According to GGA-PBEsol, perovskite UKO3 has a volume of 16 Å³/atom.
According to MS1, Sc3As2S in C2/m has a volume of 20 Å³/atom.
According to MACE-MPA-0 (machine-learned potential), Au3CuBa4As4 in Imm2 has a volume of 28 Å³/atom.
At the HSE06+D3 level, GaAl5In2Se4S4 in Cm shows a volume of 25 Å³/atom.
According to GGA-PBEsol, YBi3O4Se2 in Amm2 has a volume of 18 Å³/atom.
According to r2SCAN meta-GGA, InSrGeH in P3m1 has a volume of 22 Å³/atom.
At the PET-MAD-S 1.6 (machine-learned potential) level, Sn3Pb2CdTe5S in P1 shows a volume of 32 Å³/atom.
At the SevenNet-l3i5 (machine-learned potential) level, Ni9PtFeMn in Amm2 shows a volume of 11 Å³/atom.
According to r²SCAN+D3(BJ), Ir2O2F3 in C2/c has a volume of 11 Å³/atom.
At the GGA-PBEsol level, Ni5Rh2Co4 in P1 shows a volume of 11 Å³/atom.
According to MACE-MPA-0 (machine-learned potential), CrNb3 in Fm-3m has a volume of 16 Å³/atom.
At the PET-OMat-S (machine-learned potential) level, MgFeAlO4 in Imma (remark: not the ground state) shows a volume of 10 Å³/atom.
According to r2SCAN meta-GGA, Lu2S2Te in Immm has a volume of 28 Å³/atom.
According to PET-OMAD-S (machine-learned potential), Sn2Sc3Si3 in P-62m has a volume of 20 Å³/atom.
According to GGA-PBEsol, Ga2PdSrSi in C2 has a volume of 19 Å³/atom.
At the PET-OMAD-S (machine-learned potential) level, Ir3W in Pmmn shows a volume of 14 Å³/atom. When Ir3W (P63/mmc) is measured, the volume is 14.35 Å³/atom (diffraction).